DFT results

At the HSE06 level, ordered PbS0.25Se0.75 in P4/mmm, no. 123 (remark: without LO-TO splitting) shows a highest Γ-point phonon frequency of 176 cm⁻¹.
At the PBEsol level, ordered Mo0.5W1.5Nb in P4/mmm, no. 123 (remark: without LO-TO splitting) shows a highest Γ-point phonon frequency of 259 cm⁻¹.
According to SevenNet-0 (machine-learned potential), PbSWO6 in P3, no. 143 (remark: without LO-TO splitting) has a highest Γ-point phonon frequency of 898 cm⁻¹.
At the PET-OMAD-S (machine-learned potential) level, TiNi2In in Fm-3m, no. 225 (remark: without LO-TO splitting) shows a highest Γ-point phonon frequency of 216 cm⁻¹.
According to PBEsol, Al6N2P2SbAs in P1, no. 1 (remark: without LO-TO splitting) has a highest Γ-point phonon frequency of 662 cm⁻¹.
At the HSE06 level, ordered In2S0.5Se0.5 in C2/m, no. 12 (remark: without LO-TO splitting) shows a highest Γ-point phonon frequency of 168 cm⁻¹.
According to PBEsol, hexagonal BaBr2 (+1.5% axial strain in the [1-100] direction) (remark: without LO-TO splitting) has a highest Γ-point phonon frequency of 138 cm⁻¹.
According to PBEsol, Nb2AlC in R3m, no. 160 (constrained to the Nb2GaC lattice) (remark: without LO-TO splitting) has a highest Γ-point phonon frequency of 658 cm⁻¹.
According to r2SCAN, Mg2PtO4 in Pbam (remark: without LO-TO splitting) has a highest Γ-point phonon frequency of 649 cm⁻¹.
At the r2SCAN level, Co3Ni2 in C2/m, no. 12 (remark: without LO-TO splitting) shows a highest Γ-point phonon frequency of 277 cm⁻¹.
At the PET-OMat-S (machine-learned potential) level, Sc2AuIn in P4/mmm (remark: without LO-TO splitting) shows a highest Γ-point phonon frequency of 217 cm⁻¹.
At the rVV10 level, 1T-PdSe2 in P-3m1, no. 164 (external pressure of 1 GPa) (remark: without LO-TO splitting) shows a highest Γ-point phonon frequency of 210 cm⁻¹. Experiment gives PdSe2 (orthorhombic puckered pentagonal layered, Pbca) at ambient pressure a highest zone-centre phonon of 271.5 cm⁻¹ (300 K, Raman).
According to r2SCAN, Ir2Pt in Immm, no. 71 (remark: without LO-TO splitting) has a highest Γ-point phonon frequency of 164 cm⁻¹.
At the PET-OMAD-S (machine-learned potential) level, Hf3Al2B4 in R32, no. 155 (under uniaxial strain of +1.6% in the [1-100] direction, other dimensions fixed) (remark: without LO-TO splitting) shows a highest Γ-point phonon frequency of 718 cm⁻¹.
According to r2SCAN, ZrSiO4 in P4/nbm, no. 125 (remark: without LO-TO splitting) has a highest Γ-point phonon frequency of 910 cm⁻¹. When ZrSiO4 (zircon, tetragonal, I41/amd) is measured, the highest zone-centre phonon is 1008 cm⁻¹ (Raman spectroscopy).
At the PBEsol level, Au4SnSiBi4 in Pm, no. 6 (-0.75% (001) biaxial strain) (remark: without LO-TO splitting) shows a highest Γ-point phonon frequency of 319 cm⁻¹.
At the PBEsol level, Ba2IrCu in R3m, no. 160 (+0.75% (0001) biaxial strain) (remark: without LO-TO splitting) shows a highest Γ-point phonon frequency of 186 cm⁻¹.
At the PBEsol level, MoPt in Pmma (+1% uniaxial strain along [001], other dimensions held) (remark: without LO-TO splitting) shows a highest Γ-point phonon frequency of 219 cm⁻¹.
According to rVV10, Ga7AlS8 in P3m1 (+1% uniaxial strain along [11-20], other dimensions held) (remark: without LO-TO splitting) has a highest Γ-point phonon frequency of 432 cm⁻¹.
At the r2SCAN level, In4Al2PSb5 in P3m1, no. 156 (+3% (0001) biaxial strain) (remark: without LO-TO splitting) shows a highest Γ-point phonon frequency of 328 cm⁻¹.
At the r2SCAN level, hcp Ag in P63/mmc (+4.5% shear strain between [0001] and [11-20]) (remark: without LO-TO splitting) shows a highest Γ-point phonon frequency of 163 cm⁻¹.
At the LDA level, ordered GeS1.5Se0.5 in Pm, no. 6 (+2% (100) biaxial strain) (remark: without LO-TO splitting) shows a highest Γ-point phonon frequency of 361 cm⁻¹.
At the PBEsol level, Li2TaNbO6 in Amm2, no. 38 (-0.5% (001) biaxial strain) (remark: without LO-TO splitting) shows a highest Γ-point phonon frequency of 875 cm⁻¹.
According to rev-vdW-DF2, AuSn2 in Pnnm, no. 58 (remark: doubtful: it relaxed to a cell whose proportions differ from the given one's by over 8%; without LO-TO splitting) has a highest Γ-point phonon frequency of 154 cm⁻¹.